Simulation summary

PW91 predicts that Al2 Pt1 in I4/mmm, #139 ((001) plane strained biaxially by -3%) has a mean atomic volume of 14.8 Å³/atom. In experiments on unstrained Al2 Pt1 (Fm-3m), the volume is 17.20 Å³/atom (diffraction).